Computed values

[GGA-PBEsol] InScO3 (P63/mmc): bulk modulus B = 165 GPa
[GGA-PBE] bcc Fe (Im-3m), at 2 GPa: bulk modulus B = 207 GPa [measured: Fe (Im-3m): bulk modulus = 162 GPa (high-pressure X-ray diffraction)]
[r2SCAN+rVV10] alpha-Al: bulk modulus B = 94 GPa [measured: bulk modulus = 70 GPa (typical value)]
[SevenNet-0 (machine-learned potential)] AgCuAl2 (Cm): bulk modulus B = 110 GPa
[MACE-MPA-0 (machine-learned potential)] BiPO5 (Cc): bulk modulus B = 36 GPa
[GGA-PBE] fcc Ti: bulk modulus B = 107 GPa [measured: Ti (α (hcp), P63/mmc): bulk modulus = 105.1 GPa]
[PET-OMAD-S (machine-learned potential)] YIn4N5 (Immm): bulk modulus B = 159 GPa
[CHGNet 0.3.0 (machine-learned potential)] wurtzite AlN (P63mc): bulk modulus B = 216 GPa [measured: bulk modulus = 220 GPa (wurtzite)]
[DFT-LDA] PdTe2 (Pa-3): bulk modulus B = 101 GPa [measured: PdTe2 (trigonal layered CdI2-type, P-3m1): bulk modulus = 62.9 GPa (powder, 300 K, high-pressure XRD)]
[CHGNet 0.3.0 (machine-learned potential)] fluorite-type CoSi2 (Fm-3m): bulk modulus B = 163 GPa [measured: CoSi2 (Fm-3m): bulk modulus = 158 GPa (298 K, 660 Å film on Si(100), from fitted C11 and C12, Brillouin scattering)]
[GGA-PBEsol] zinc-blende InP (F-43m): bulk modulus B = 66 GPa [measured: bulk modulus = 72.5 GPa]
[MEAM (force field)] CrFeNi2 (Pmmm): bulk modulus B = 186 GPa
[MACE-MPA-0 (machine-learned potential)] TiYAl2O6 (P4/mmm): bulk modulus B = 206 GPa
[PBE+D3(BJ)] CdBrI (P-4m2), on the lattice of HgBrI: bulk modulus B = 14 GPa
[MACE-MPA-0+D3(BJ) (machine-learned potential)] Ga5ScN6 (R3): bulk modulus B = 162 GPa
[GFN1-xTB (tight binding)] Ge (I4/mmm): bulk modulus B = 65 GPa [measured: Ge (diamond, Fd-3m): bulk modulus = 75 GPa (single crystal, adiabatic)]